Computed values

GGA-PBE gives hcp cadmium metal (P63/mmc) (ε_biax = +2% in the (0001) plane) a unit-cell edge length a of 3.096 Å, a cell parameter along the c axis of 5.560 Å, a density ρ of 8.088 g/cm³, a mean nearest-neighbour distance of 3.096 Å, a shortest center-to-vertex distance in the Cd coordination polyhedron of 3.096 Å and a longest Cd bond length in the first coordination shell of 3.305 Å. Measurements on unstrained Cd (P63/mmc) find a density of 8.6 g/cm³ (298 K, rounded value). Measurements on unstrained Cd (hcp, P63/mmc) find a = 2.98, c = 5.62 Å (298 K).

LDA predicts that monoclinic Nb3MoS5Se3 (Pm) (remark: doubtful) has a DOS near E_F (about ±0.4 eV) of 0.616 states/eV per atom.

GGA-PBEsol predicts that a 2D form of Y2C2IBr (remark: doubtful) has a work function φ of 4.62 eV.

GFN1-xTB (tight binding) predicts that trigonal Ge5Si2C (P3m1) (ε_biax = +0.5% in the (0001) plane) has a calculated E_g of 0.00 eV.

GGA-PBEsol gives monoclinic InGaAl6N8 (C2/m) a CBM effective mass of 0.35 m₀.

EAM (force field) gives TiTaFe2 (Fm-3m) a bulk modulus K of 167 GPa.

GGA-PBE predicts that tetragonal BaMn2Bi2 (I4/mmm) has a net spin moment of 0.00 μB per atom.

LDA (VWN)+SOC predicts that tetragonal LiBi (P4/mmm) (under uniaxial strain of +1.6% in the [100] direction) has a DOS near E_F (about ±0.2 eV) of 0.328 states/eV per atom and an avg. Fermi velocity v_F of 11.29 10⁵ m/s.

GGA-PBEsol predicts that tetragonal Li4AsH (I41/a) has an elastic constant C13 of 17.93 GPa, an elastic constant C33 of 71.81 GPa, an elastic constant C44 of 20.25 GPa, a ν (Hill average) of 0.331, a polycrystalline longitudinal sound velocity of 4.727 km s⁻¹ and a S-wave velocity of the polycrystalline material of 2.376 km s⁻¹.

GGA-PBE predicts that B2 TiRh (Pm-3m) (remark: doubtful) has an avg. Fermi velocity v_F of 3.105 10⁵ m/s.

RPBE predicts that hexagonal HfMoN2 (P-6m2) has a DOS near E_F (about ±0.2 eV) of 0.632 states/eV per atom and an avg. Fermi velocity v_F of 2.648 10⁵ m/s.

rev-vdW-DF2 gives hexagonal B6N5Sb (P-62m) (remark: doubtful) a cell parameter along the c axis of 6.744 Å.

MACE-MPA-0 (machine-learned potential) gives CoMnO3 (R-3) (-1.6% biaxial strain in the (0001) plane) (remark: not the ground state) an E_strain of 5.118 meV/atom and a mean in-plane normal stress in the tension-positive convention of -5.020 GPa.

GGA-PBE predicts that YIn2N3 (Immm) (-0.8% biaxial strain in the (001) plane) has an average volume per atom of 13.4 Å³ per atom.

GGA-PBE predicts that monoclinic RuPdGe2 (P21) (ε_biax = -1.2% in the (001) plane) has an E_strain of 2.142 meV/atom and a mean in-plane normal stress in the tension-positive convention of -1.894 GPa.

HSE03 predicts that a sheet of CoCl2 (-0.75% uniaxial strain along a shortest lattice vector) has a valence band maximum below the vacuum level of 7.61 eV.

GGA-PBE gives monoclinic Bi2FeAlO6 (C2/m) (P = 8 GPa) a DOS near E_F (about ±0.2 eV) of 0.276 states/eV per atom and a spin polarization near E_F of -65.31 %.

PET-MAD-S 1.6 (machine-learned potential) predicts that cubic Cs2WTlF6 (Fm-3m) has an E_form of -2.39 eV/atom.

GW (G0W0 from PBE) predicts that LiGaS2 (P-3m1) (-3% biaxial strain in the (0001) plane) has a calculated direct gap E_g,dir of 3.075 eV. Experiment gives LiGaS2 (Pna21) an optical gap of 4.02 eV (at 80 K, from a Tauc plot of absorption, on a single crystal).

PET-OMat-S (machine-learned potential) gives a 2D form of HfZrAs2I2 a lowest zone-centre optic mode frequency (negative when imaginary) of 34.94 1/cm.

PBE+rVV10L gives FeB-type titanium monoboride (ε_biax = -0.5% in the (001) plane) a DOS near E_F (about ±0.2 eV) of 0.488 states/eV per atom.

PET-OMat-S (machine-learned potential) gives cubic strontium fluoride (ε_biax = -2% in the (110) plane) an average volume per atom of 16.4 Å³ per atom. Measurements on unstrained SrF2 (Fm-3m) find a volume of 16.26 Å³/atom (diffraction).

MACE-MPA-0 (machine-learned potential) predicts that trigonal TaGeC2 (P3m1) (P3m1-ordered, unlike-pair fraction 25%) has an E_form of 0.20 eV/atom.

GFN1-xTB (tight binding) gives Sn2Ge5Pb (P3m1) an average volume per atom of 28.2 Å³ per atom.